Simulation summary

According to HSE, YIn(AsO4)2 in I-4m2 has a volume of 12.6 A^3/atom.

At the r²SCAN level, ZrNbGa in P63/mmc shows a volume of 18.3 A^3/atom.

According to r²SCAN, Sc3Ir3SnP2 in P-62m has a volume of 16.4 A^3/atom.

At the r²SCAN+rVV10 level, sodium thioantimonate in I-43m shows a volume of 22.5 A^3/atom. Experimentally, Na3SbS4 (P-421c) has a volume of 23.39 Å³/atom (diffraction).

At the r²SCAN level, ZnTiN2 in Pmc21 shows a volume of 11.9 A^3/atom.

At the optB86b-vdW level, Li2BiTa3S6 in C2/m shows a volume of 18.6 A^3/atom.

According to r²SCAN, Ga3AsS3 in Amm2 has a volume of 22.5 A^3/atom.

According to r²SCAN, BaSrTi2O6 in P63/mmc has a volume of 13.1 A^3/atom.

According to r²SCAN, ThOs in Pm-3m has a volume of 22.6 A^3/atom.

According to r²SCAN, Ti2CN in P63/mmc has a volume of 10.0 A^3/atom.

At the r²SCAN level, Sr2H2(BH4)I in Pmm2 shows a volume of 15.0 A^3/atom.

According to r²SCAN, NaZrO(BO3) in Pnma has a volume of 12.5 A^3/atom.